Task: estimate the r2SCAN+D3(BJ)-ATM result for Cu4KP3 [#166].
Answer: mean atomic volume 17 Å³ per atom

Q: What does DFT-PBEsol give for CaZrIr2 [P4/mmm]?
A: The calculated VBM–CBM gap is 0.0 eV.

Task: estimate the DFT-HSE06 result for CaPbS2 [#166].
Answer: calculated VBM–CBM gap 2.4 eV

Q: What does PET-OMAD-S (machine-learned potential) give for GaAl3As2Bi2 [Cm]?
A: The E_f is -0.1 eV atom⁻¹.

Task: estimate the DFT-PBEsol result for RbIrF6 [R-3m].
Answer: mean atomic volume 17 Å³ per atom

Q: What does DFT-PBEsol give for Al6AuAg3Sr2 [#187]?
A: The longitudinal wave speed c_L in a polycrystal is 4.890 km/s, the S-wave velocity of the polycrystalline material is 2.831 km/s and the θ_D from elastic constants is 346.4 K.

Q: What does DFT-r2SCAN give for V4SiGe3 [R3]?
A: The electronic density of states near the Fermi level (within about 0.4 eV) is 0.574 states/eV per atom, the highest phonon frequency at q = 0 for the cell used in the calculation is 431.0 cm^-1 and the mixing energy relative to VGe and VSi in the P213 structure is 8.014 meV per atom.

Q: What does DFT-r2SCAN give for antifluorite dilithium oxide (+1.6% uniaxial strain along [110])?
A: The mean atomic volume is 8 Å³ per atom.
Experimentally, unstrained Li2O (Fm-3m) has a volume of 8.18 Å³/atom (diffraction).

Task: estimate the DD-r2SCANH result for plumbic chloride [#15] (at 3 GPa).
Answer: calculated smallest valence-to-conduction band gap at the same k-point 3.425 eV

Task: estimate the DFT (LDA) result for scheelite-type LuVO4 [I41/a].
Answer: mean atomic volume 11 Å³ per atom
Measurements on LuVO4 (I41/amd) find a volume of 12.80 Å³/atom (298 K, diffraction).

Q: What does DFT-r2SCAN give for ordered Mg0.5Cd0.5O [#160]?
A: The E_f is -2.0 eV atom⁻¹.

Q: What does PET-OMAD-S (machine-learned potential) give for Zn2IrSc [#139]?
A: The Hill-averaged shear modulus G_H is 61.63 GPa, the polycrystalline Young's modulus (Hill) is 161.6 GPa, the c11 is 201.4 GPa, the c12 is 129.2 GPa, the c13 is 112.4 GPa and the c33 is 176.7 GPa.

Task: estimate the WC result for marcasite FeS2 [Pnnm] (+1.5% biaxial strain in the (001) plane).
Answer: mean atomic volume 13 Å³ per atom
Experimentally, unstrained FeS2 (Pnnm) has a volume of 13.61 Å³/atom (diffraction).

Q: What does HISS give for PdMoTiZr [#216] (on the lattice of ZrTiMoCu)?
A: The electronic density of states near the Fermi level (within about 0.2 eV) is 0.319 states/eV per atom and the ⟨v_F⟩ is 4.782 10⁵ m/s.

Q: What does DFT-HSE06 give for NbTaMo4 [Cmmm]?
A: The θ_D from elastic constants is 430.5 K.

Q: What does vdW-DF-C09 give for Ti2TaW3 [Cmmm]?
A: The mean atomic volume is 16 Å³ per atom.